{"compound": "GeSnO2", "space_group": "P4mm", "method": "rev-vdW-DF2", "volume [Å³ per atom]": 16.0}
{"compound": "Bi", "space_group": "Pm-3m", "system": "under 10 GPa", "method": "PET-OMAD-S (machine-learned potential)", "shear modulus (Hill average) [GPa]": 24.78, "Young's modulus (Hill average) [GPa]": 68.59, "elastic constant C11 [GPa]": 241.2, "elastic constant C12 [GPa]": 27.22, "elastic constant C44 [GPa]": 3.02, "experiment": "Bi (R-3m) at ambient pressure: shear modulus 12 GPa (cast); Bi (rhombohedral, R-3m) at ambient pressure: Young's modulus 31.9 GPa"}
{"compound": "perovskite MgGeO3", "system": "under biaxial strain of +0.5% in the (001) plane", "method": "SevenNet-l3i5 (machine-learned potential)", "volume [Å³ per atom]": 9.6, "experiment": "unstrained MgGeO3 (C2/c): volume 10.88 Å³/atom (293 K, diffraction)"}
{"compound": "CdGePCl", "space_group": "P3m1", "method": "rev-vdW-DF2", "formation energy [eV per atom]": -0.05}
{"compound": "YInAlN3", "space_group": "Imm2", "method": "LDA", "remark": "doubtful: it includes the strain energy of another functional's geometry", "formation energy [eV per atom]": -1.10}
{"compound": "MoV3O8", "space_group": "C2/m", "system": "+1.5% biaxial strain in the (001) plane", "method": "PBEsol", "density of states within about 0.4 eV of the Fermi level [states/eV per atom]": 0.603, "spin polarisation near the Fermi level [%]": 44.49, "largest spin moment on one atom [μB]": 0.947, "energy relative to the unstrained cell [meV/atom]": 3.252, "mean in-plane stress, positive in tension [GPa]": 3.659}
{"compound": "Ru2Ni2Cd3B2", "space_group": "P4/mmm", "method": "PBE", "formation energy [eV per atom]": 0.04}
{"compound": "CuAlO2", "space_group": "R-3m", "system": "at the lattice parameters of CuRhO2", "method": "optB88-vdW", "computed smallest direct gap [eV]": 2.366}